Simulation summary

According to HSE06, a Sb atom occupying a Te lattice site (Sb_Te) (site 3 of 4) in trigonal Zn2SeTe (P3m1) (1 of 12 replaced) (remark: doubtful: it includes the strain energy of another functional's geometry) has a substitution energy of 1.75 eV.
According to HSE06, an Au atom occupying a Ge lattice site (Au_Ge) in a sheet of GeGaSbSe (1 of 9 replaced) (remark: doubtful) has a net spin moment of the cell of 1 μB.
At the SevenNet-l3i5 (machine-learned potential) level, a N atom occupying an O lattice site (N_O) in hexagonal NaO (P6_3/mmc) (1 of 16 replaced) shows a substitution energy of 2.28 eV.
According to PBEsol, the (010) surface of SnGeSeTe (R3m) (6.3 Å film) has a mean distance to the nearest neighbour of 2.638 Å, a distance between the film's outermost nuclei of 4.202 Å and a shortest distance between two atoms of 2.554 Å.
At the r2SCAN level, rhombohedral Sr3LaNi8 (R3m) shows a density of states within about 0.4 eV of the Fermi level of 0.728 states/eV per atom.
At the r2SCAN level, orthorhombic SrCaGaSi (Amm2) shows a lattice constant a of 4.153 Å, a lattice constant b of 4.573 Å and a lattice constant c of 11.50 Å.
According to PBEsol, an Au atom occupying an Ir lattice site (Au_Ir) (site 3 of 3) in orthorhombic Ca2Ir5B4 (Fmmm) (1 of 15 replaced) has a density of states within about 0.4 eV of the Fermi level of 0.190 states/eV per atom.
According to r2SCAN, a P atom occupying a Se lattice site (P_Se) (site 4 of 4) in a sheet of Zr3TaSe8 (12.5% P substitution) (remark: doubtful) has a work function of 5.76 eV.
According to r2SCAN, a (100)-oriented slab of Pd7Ni5 (with a thickness of about 11 Å) has a theoretical band gap of 0.00 eV.
At the HSE06 level, Be substituting for Mg (site 1 of 2) in Mg3Pb5S8 (Amm2) (1 in 6) shows a theoretical widest gap near the Fermi level of 1.920 eV and a theoretical gap between filled and empty levels of 1.920 eV.
According to LDA, monoclinic HfZr3Ni6 (Cm) has a density of states within about 0.4 eV of the Fermi level of 1.005 states/eV per atom.
At the HSE06 level, the monoclinic YAu6Al(010) surface (C2/m) (8.6-Å-thick slab) (remark: doubtful) shows a density of states within about 0.2 eV of the Fermi level of 0.293 states/eV per atom.
At the PBEsol level, tetragonal Mg2Ru2P (P4/mbm) (remark: without LO-TO splitting) shows a top optical phonon of 428 cm-1.
At the PET-OMAD-S (machine-learned potential) level, an As atom occupying a C lattice site (As_C) in orthorhombic Al4CO4 (Cmc2_1) (1 of 6 replaced) shows a substitution energy of 1.27 eV.
At the r2SCAN+D3(BJ)-ATM level, a neutral Bi vacancy in K2AcBiSe4 (P2/m) (32-atom cell) shows a net spin moment of the cell of 2.998 μB and a largest spin moment on one atom of 0.301 μB.
At the r2SCAN level, the orthorhombic NbW2Mo4(100) surface (Fmmm) (7.9-Å-thick slab) shows a theoretical band gap of 0.00 eV.
According to TASK, a neutral O interstitial defect (O_i) in cubic NaRaIrH6 (F-43m) (36-atom host supercell) has a net spin moment of the cell of 1.998 μB and a largest spin moment on one atom of 1.268 μB.
At the HSE06 level, Ca2CoNiO2 (I-42m) (remark: doubtful: it includes the strain energy of another functional's geometry) shows an energy of formation of -1.47 eV/atom.
According to r2SCAN, the hexagonal Ti2PtNiAl2(11-20) surface (P-6m2) (8.7-Å-thick slab) has a work function of 4.77 eV.
According to PBEsol, a (100) film of Nb8V2Mo (about 8 Å thick (on the ordered crystal's own axes), with Ta for the outermost V) has a work function of 3.92 eV.
According to SCAN, cubic Co7Pt (Fm-3m) (remark: doubtful: it includes the strain energy of another functional's geometry) has an energy of formation of -0.11 eV/atom.
According to r2SCAN, orthorhombic Mg2Rh (Cmcm) has a density of states within about 0.4 eV of the Fermi level of 0.281 states/eV per atom.
At the PBEsol level, the monoclinic BaPt2AsSb(010) surface (P2_1/m) (4.6-Å-thick slab) shows a surface energy of 0.70 J/m2.
According to r2SCAN+D3(BJ)-ATM, a K atom occupying a Sr lattice site (K_Sr) in Ruddlesden-Popper Sr2TiO4 (1 of 10 replaced) has a net spin moment of the cell of 1 μB and a largest spin moment on one atom of 0.121 μB.
According to LDA, the triclinic BaCu8P4(100) surface (P-1) (5.0-Å-thick slab) (remark: doubtful: it includes the strain energy of another functional's geometry) has a surface energy of 1.50 J/m2.
According to HSE06, the Gd2S3-type Y2O3(001) surface (19.2-Å-thick slab) has a theoretical band gap of 3.65 eV. Experimentally, bulk Y2O3 (bixbyite, Ia-3) has a band gap of 5.5 eV.
According to mBEEF, a Te atom occupying a Br lattice site (Te_Br) (site 2 of 2) in rhombohedral K2SrSnBr6 (R3) (8.33% Te substitution) has a net spin moment of the cell of 1.001 μB and a largest spin moment on one atom of 0.253 μB.
At the r2SCAN level, an As atom occupying a Te lattice site (As_Te) in hexagonal Zn3S2Te (P6_3mc) (1 of 6 replaced) (remark: doubtful) shows a net spin moment of the cell of 0.211 μB and a largest spin moment on one atom of 0.045 μB.
At the HSE06 level, orthorhombic ZnHfN2 (Fdd2) shows an onset of strong absorption (10 per μm) of 4.611 eV, a reflectance at 589 nm of 17.12 %, a refractive index at 589 nm of 2.412, an extinction coefficient at 589 nm of 0.000, a refractive index at 193 nm of 2.724 and an extinction coefficient at 193 nm of 1.536.
At the HSE06 level, orthorhombic Mg6S5Se (C222) (remark: doubtful) shows a hole mass (harmonic mean over directions) of 0.685 m_e.
According to PBEsol, tetragonal SrMg6In2 (P4/mmm) has a density of states within about 0.4 eV of the Fermi level of 0.420 states/eV per atom and a highest zone-centre vibration of the computed cell of 242.9 cm⁻¹.
At the HSE06 level, a neutral Ag-on-Cu antisite defect (Ag_Cu) in orthorhombic Au4AgCu2 (Pbam) (28-atom host supercell) shows a density of states within about 0.4 eV of the Fermi level of 0.254 states/eV per atom.